Within GFN1-xTB (tight binding), orthorhombic ordered Si0.125Ge0.875 in Pmm2, #25 ((001)-plane biaxial strain: -0.5%) is found to have an elastic strain energy of 0.414 meV per atom and an average in-plane stress (tensile positive) of -0.594 GPa.
trigonal Cd3PSb in P3m1, #156 (under an applied pressure of 2 GPa) was studied in PBE, where its near-Fermi-level density of states (DOS, window half-width ≈ 0.2 eV) equals 0.264 states/eV per atom.
cubic Fe2CoNi in Fm-3m, #225 (under an applied pressure of 12 GPa) was studied in rVV10, where its net spin moment equals 1.89 Bohr magnetons per atom.
PbMgS2 in P-6m2 was studied in rev-vdW-DF2, where its V/N equals 29.7 Å³ per atom.
Within GW (G0W0@PBE), NaCl-type CsCl is found to have a calculated energy gap of 7.53 eV. Measurements on CsCl (Pm-3m) find a band gap of 8.3 eV.
cubic InN in F-43m, #216 was studied in LDA, where its calculated energy gap equals 0.00 eV. Measurements on it find a band gap of 0.61 eV (zincblende, direct).
Within Tersoff (force field), orthorhombic GeSi11 in Pmm2, #25 (+2% [010] uniaxial strain) (remark: without LO-TO splitting) is found to have a highest Γ-point phonon frequency of 528 1/cm.
Within LDA, GeSi7 in Pmm2 is found to have a polycrystalline transverse sound velocity of 4.804 km s⁻¹ and a Θ_D (elastic) of 584.7 K.
D022 TaAl3 (-1% [001] uniaxial strain) was studied in PBE, where its near-Fermi-level density of states (DOS, window half-width ≈ 0.2 eV) equals 0.163 states/eV per atom, its average Fermi velocity equals 3.422 10⁵ m/s, its elastic strain energy equals 1.308 meV per atom and its uniaxial stress (+ tensile, − compressive) equals -2.593 GPa.
Within PBEsol+D3(BJ), wurtzite BP in P6_3mc, #186 is found to have a V/N of 11.3 Å³ per atom. In the lab, BP (F-43m) shows a volume of 11.77 Å³/atom (diffraction).
Within PBE, orthorhombic ordered NbAs0.5P0.5 in Imm2, #44 (+2% [001] uniaxial strain) is found to have a unit-cell edge length a of 3.385 Å, a unit cell dimension b of 10.21 Å, a unit-cell edge length c of 11.82 Å, a crystallographic density D_x of 7.111 g/cc, an avg. NN distance r_NN of 2.579 Å and a d_min(As–first shell) of 2.585 Å.
WS2 in P63/mmc was studied in optB88-vdW, where its V/N equals 18.5 Å³ per atom. As measured, it has a volume of 17.68 Å³/atom (diffraction).
trigonal ordered TiSe0.75Te1.25 in P3m1, #156 was studied in rev-vdW-DF2, where its formation energy equals -0.77 eV/atom.
Within r2SCAN+rVV10, monoclinic Pt3PdGe2Si2 in Pm, #6 ((001) plane strained biaxially by +3%, remaining dimensions unchanged) is found to have a near-Fermi-level density of states (DOS, window half-width ≈ 0.2 eV) of 0.239 states/eV per atom.
Within PBEsol, LiH in Fm-3m (+1.6% uniaxial strain along [111]) is found to have a total (electronic + ionic) dielectric constant of 14.3. As measured, unstrained LiH (Fm-3m) has a static permittivity of 13.2 (298 K, 6Li isotope).
Within PBE, hexagonal NdCo2Al9 in P6/mmm, #191 is found to have a formation energy of -0.39 eV/atom.